Calculated properties

* LiIn in Fd-3m: optB86b-vdW (remark: without LO-TO splitting) top zone-centre optical mode 275 1/cm
* tetragonal Cd-Al compound CdAl₇ in #123: PET-OMat-S (machine-learned potential) (remark: without LO-TO splitting) top zone-centre optical mode 289 1/cm
* CuAu-ordered AsGa₂Sb, +0.5% biaxial strain in the (001) plane: PET-OMat-S (machine-learned potential) (remark: without LO-TO splitting) top zone-centre optical mode 229 1/cm
* hexagonal AsB in #194, +3% biaxial strain in the (0001) plane: DFT (LDA) (remark: without LO-TO splitting) top zone-centre optical mode 753 1/cm; vs observed: unstrained AsB (zinc blende, F-43m): highest zone-centre phonon = 697.7 cm⁻¹ (single crystal, Raman spectroscopy)
* 3R-AgInO₂: PBE+D4 (remark: without LO-TO splitting) top zone-centre optical mode 590 1/cm; vs observed: highest zone-centre phonon = 614 cm⁻¹ (3-layer polytype, powder, Raman)
* anatase (O₂Ti): MACE-MPA-0 (machine-learned potential) (remark: without LO-TO splitting) top zone-centre optical mode 550 1/cm; vs observed: highest zone-centre phonon = 639 cm⁻¹ (anatase, powder, Raman)
* cubic O₃SrTi in #221: DFT-PBEsol (remark: without LO-TO splitting) top zone-centre optical mode 533 1/cm; vs observed: highest zone-centre phonon = 544 cm⁻¹ (cubic perovskite, single crystal, 300 K, infrared ellipsometry)
* trigonal Te in #152, -1.6% biaxial strain in the (0001) plane: PET-OMat-S+D3(BJ) (machine-learned potential) (remark: without LO-TO splitting) top zone-centre optical mode 134 1/cm; vs observed: unstrained Te (trigonal, P3121): highest zone-centre phonon = 140 cm⁻¹ (300 K, Raman scattering)